CuPt-ordered GaP$_{0.5}$As$_{0.5}$ by PBE => highest Gamma-point phonon wavenumber of the calculated cell 358.2 cm⁻¹
PtCoO2 (R-3m), (11-20) surface, 5.7 Å film by PBE => nearest-neighbor distance averaged over all atoms 1.897 Å, geometric slab thickness excluding atomic radii 4.257 Å, shortest interatomic contact 1.860 Å
Sc$_3$InAlN$_5$ (R3m), neutral N vacancy (site 5 of 5), 30-atom simulation cell, with respect to the elemental phases by PBE => E$_f$ 3.23 eV
ZrPtSe$_2$Te$_2$, 2D sheet by rSCAN (remark: doubtful) => ionization energy 5.04 eV
Ca$_2$ZnN$_2$ (I4/mmm), neutral Zn on the Ca site, 25 atoms per supercell by PBEsol => calculated widest band gap in the vicinity of the Fermi level 0.658 eV, calculated energy gap between occupied and unoccupied states 0.658 eV; vs experimental value: undoped Ca2ZnN2 (crystalline Ca2ZnN2, I4/mmm): band gap 1.6 eV (powder)
MoRu (P-6m2), (11-20) surface, 4.1 Å film by revPBE => calculated energy gap 0.00 eV; vs experimental value: bulk Mo0.5Ru0.5 (alloy): band gap 0 eV (a metal, no gap)
β-Ga$_2$O$_3$, (100)-oriented surface, 18.2-Å-thick slab by PBE => ionization energy 7.02 eV
AsP (C2), 2D sheet, layer number N = 1 by PBE+D3(BJ) => ionization energy 4.55 eV
rhombohedral BN, 2D sheet, layer number N = 1 by rev-vdW-DF2 => ionization energy 5.98 eV
HfTa$_2$C$_3$ (P$\bar{3}$m1), neutral Hf vacancy, 24-atom simulation cell, with respect to the elemental phases by LDA (remark: doubtful: it includes the strain energy of another functional's geometry) => E$_f$ 6.96 eV
CuAl2-type Zr$_2$Ni by MACE-MPA-0 (machine-learned potential) => volume 18.7 Å³/atom; vs experimental value: volume 18.47 Å³/atom (diffraction)
CdZnGa$_4$O$_8$ (F$\bar{4}$3m) by PBEsol => formation energy -1.78 eV per atom
Ti8C5 (R-3m), Se substituting for C (site 3 of 3), 1 in 10 by r2SCAN => mean density of states in a window of roughly ±0.4 eV centred on E$_F$ 0.460 states/eV per atom
In2CS (R3m), (11-20) surface, 9.6 Å film by PBE => surface energy γ 0.73 J m⁻²
CsKAgSbCl$_6$ (F$\bar{4}$3m) by PBEsol => mean high-frequency relative permittivity 4.798, directionally averaged long-wavelength refractive index 2.191, refractive index difference n$_e$ − n$_o$ 0.000
Sc2InAlN4 (C2/m), Pb substituting for Sc, 1 in 8 by LDA (remark: doubtful: it includes the strain energy of another functional's geometry) => ΔE$_{sub}$ 7.91 eV
ordered W$_{0.5}$Mo$_{0.5}$Se$_2$ (Pmma), neutral Se vacancy (next to 2 Mo and 1 W), 24 atoms per supercell by LDA => calculated widest band gap in the vicinity of the Fermi level 0.271 eV, calculated energy gap between occupied and unoccupied states 0.271 eV; vs experimental value: W0.5Mo0.5Se2 (monolayer, P63/mmc): optical gap 1.63 eV (monolayer, 12 K, photoluminescence)
Bi2As2S3Te3, sheet by LDA (remark: doubtful) => CBM depth below vacuum 5.40 eV
GaAl$_5$ (C2/m), (100)-oriented surface, 12.1-Å-thick slab by r2SCAN => calculated energy gap 0.00 eV
ScAu$_3$ (P6$_3$/mmc) by RPBE => mean density of states in a window of roughly ±0.4 eV centred on E$_F$ 0.521 states/eV per atom
L12 ScAl$_3$ (Pm$\bar{3}$m), (111)-oriented surface, 14.1-Å-thick slab by PBEsol => nearest-neighbor distance averaged over all atoms 2.847 Å, geometric slab thickness excluding atomic radii 12.06 Å, shortest interatomic contact 2.827 Å
HfGeSi$_4$N$_8$ (I$\bar{4}$) by PBEsol (remark: doubtful) => formation energy -0.92 eV per atom
ordered Ga$_{0.5}$Al$_{0.5}$P (R3m), neutral P vacancy (next to 1 Al and 3 Ga), 32 atoms per supercell by PBEsol (remark: doubtful) => net μ$_{spin}$ per cell 0.111 μB, highest spin moment of any atom 0.009 μB
Sn$_3$ZnO$_4$ (Amm2) by PBE+D3(BJ) => formation energy -1.27 eV per atom